DFT results

In the lab, CsIO4 (Pnma) shows a volume of 21.20 Å³/atom (diffraction).
Q: What does DFT-LDA give for CsIO4 (I4_1/amd, tetragonal)?
A: The volume is 19.2 Å3/atom.

Q: What does r2SCAN+rVV10 give for F3OW (Cmcm, orthorhombic)?
A: The volume is 12.3 Å3/atom.

Task: estimate the r2SCAN meta-GGA result for Al4As4CdSe (R3m, rhombohedral).
Answer: volume 23.8 Å3/atom

Q: What does HSE06 hybrid DFT give for Br6CdRbY (P312, trigonal)?
A: The volume is 38.9 Å3/atom.

Q: What does r2SCAN+D3(BJ) give for Mg2O3Zn (Immm, orthorhombic)?
A: The volume is 9.3 Å3/atom.

Task: estimate the PET-MAD-S 1.6 (machine-learned potential) result for Ga4AlP3As2 (R3m).
Answer: volume 21.3 Å3/atom

In the lab, unstrained BNb (Cmcm) shows a volume of 11.39 Å³/atom (diffraction).
Q: What does AM05 give for CrB-type BNb (biaxial ε∥ = +0.8%, (001) plane)?
A: The volume is 11.3 Å3/atom.

Q: What does r2SCAN meta-GGA give for PdPtSrZn (R3m, rhombohedral)?
A: The volume is 21.8 Å3/atom.

Q: What does rev-vdW-DF2 give for HfSSe3Sn (P3m1, trigonal) (pressurized to 2 GPa)?
A: The volume is 23.5 Å3/atom.

Q: What does MACE-MPA-0 (machine-learned potential) give for GaIrV (I4mm, tetragonal)?
A: The volume is 14.0 Å3/atom.

Q: What does vdW-DF-C09 give for GePdS4 (P2/m, monoclinic) (pressurized to 8 GPa)?
A: The volume is 16.7 Å3/atom.

Q: What does GGA-PBEsol give for Hg5Mg2Te7 (R3m, rhombohedral)?
A: The volume is 34.2 Å3/atom.

Q: What does r2SCAN meta-GGA give for CdHgSeTe (Pm, monoclinic) (+0.8% uniaxial deformation along [001])?
A: The volume is 32.3 Å3/atom.

Q: What does HSE06 hybrid DFT give for HfZn5 (Cmmm)?
A: The volume is 16.0 Å3/atom.

Task: estimate the HSE06 hybrid DFT result for InN4ScZr2 (Cmmm, orthorhombic).
Answer: volume 11.9 Å3/atom

Q: What does r2SCAN meta-GGA give for GeINaO6 (P312, trigonal)?
A: The volume is 12.5 Å3/atom.

Experimentally, AsB (F-43m) has a volume of 13.63 Å³/atom (diffraction).
Q: What does BLYP give for c-AsB?
A: The volume is 14.5 Å3/atom.

Q: What does r2SCAN meta-GGA give for Ba2Ag2Bi2Se5S (Pm)?
A: The volume is 28.8 Å3/atom.

Experimentally, unstrained FePt3 (Pm-3m) has a volume of 14.42 Å³/atom (diffraction).
Q: What does MEAM (force field) give for L12 FePt3 (biaxial ε∥ = +1.6%, (001) plane) (remark: not the ground state)?
A: The volume is 14.3 Å3/atom.

Q: What does GGA-PBEsol give for AuPdTi (I4mm, tetragonal)?
A: The volume is 15.6 Å3/atom.

Task: estimate the N12 result for CdMg2Se6Zn3 (P3m1, trigonal).
Answer: volume 19.6 Å3/atom

Q: What does HSE12s give for Ti3Rh2NiGaAl2 (Amm2)?
A: The volume is 14.4 Å3/atom.

Q: What does GGA-PBEsol give for CdCsSb (P4/nmm, tetragonal)?
A: The volume is 35.3 Å3/atom.

Task: estimate the r2SCAN+D3(BJ) result for AlN2Sc (P4/nmm, tetragonal).
Answer: volume 9.9 Å3/atom